DFT results

1. CoCu₃Al₈ [C2]: PET-MAD-S 1.6 (machine-learned potential) V/N 14.2 Å3/atom
2. ordered Ga₂S₁.₅Te₁.₅ [Cm]: PBE+D3(BJ) V/N 24.4 Å3/atom
3. Tb2Ni3B6 [Cmmm]: GGA-PBE V/N 10.6 Å3/atom
4. SnWS3Se [P3m1]: PBE+D3(BJ) V/N 20.1 Å3/atom
5. In2AlAsSb2 [Imm2], +1.2% biaxial strain in the (100) plane: DFT-LDA V/N 29.9 Å3/atom
6. ordered Hf₀.₂₅Zr₀.₇₅Se₂ [Amm2]: r²SCAN V/N 24.0 Å3/atom
7. thiospinel CuTi₂S₄ [Fd3̄m], -1% biaxial strain in the (001) plane: GGA-PBE V/N 17.8 Å3/atom [experiment: unstrained CuTi2S4 (Fd-3m): volume 17.89 Å³/atom (293 K, diffraction)]
8. ordered Hg₀.₂Cd₀.₈S [R3m]: GGA-PBEsol V/N 25.0 Å3/atom
9. SmHfSi [I4/mmm], at 2 GPa: MACE-MPA-0 (machine-learned potential) V/N 22.5 Å3/atom
10. CsO [Immm], +2% biaxial strain in the (100) plane: PET-MAD-S 1.6 (machine-learned potential) V/N 26.8 Å3/atom [experiment: unstrained CsO (Immm): volume 26.11 Å³/atom (diffraction)]
11. wurtzite AlAs [P63mc]: GFN1-xTB (tight binding) V/N 21.7 Å3/atom [experiment: AlAs (F-43m): volume 22.67 Å³/atom (diffraction)]
12. NiZnS₂ [C2/m]: PW91 V/N 16.7 Å3/atom